First-principles data

In experiments on TiS2 (C2/m) at ambient pressure, the volume is 39.12 Å³/atom (diffraction). Calculations on rhombohedral TiS<sub>2</sub> (R-3m, No. 166) (under an applied pressure of 3 GPa) with BEEF-vdW yield a volume of 20 Å³/atom.